DFT results

We ran r2SCAN+rVV10 on Rb2AuAs (Cmcm, #63) and found that its mean atomic volume is 31.8 Å3/atom.
When CH3NH3SnCl3 (Pm, #6) is calculated with r2SCAN+rVV10, the mean atomic volume is 14.8 Å3/atom.
When Zr4SnN2S (P-6m2, #187) is calculated with r2SCAN, the mean atomic volume is 16.2 Å3/atom.
When CsGaSbBr7 (Cmc21, #36) is calculated with r2SCAN+rVV10, the mean atomic volume is 35.2 Å3/atom.
When Ti2ZnN (P63/mmc, #194) is calculated with r2SCAN, the mean atomic volume is 13.0 Å3/atom.
When BiHg2Cl5 (Pmc21, #26) is calculated with r2SCAN, the mean atomic volume is 32.3 Å3/atom.
We ran r2SCAN+rVV10 on BaMo2As2 (Cm) and found that its mean atomic volume is 26.1 Å3/atom.
When LiLaI4 (I41/a) is calculated with r2SCAN+rVV10, the mean atomic volume is 36.8 Å3/atom.
We ran optB86b-vdW on Hg2PdF4 (Immm, #71) and found that its mean atomic volume is 18.1 Å3/atom.
When RbCd4As3 (R-3m, #166) is calculated with r2SCAN+rVV10, the mean atomic volume is 26.7 Å3/atom. When RbCd4As3 (R-3m) is measured, the volume is 26.70 Å³/atom (200 K, diffraction).
We ran r2SCAN on Tc2Al (I4/mmm) and found that its mean atomic volume is 13.9 Å3/atom.
When Ba2AsH (P-3m1, #164) is calculated with r2SCAN, the mean atomic volume is 33.2 Å3/atom.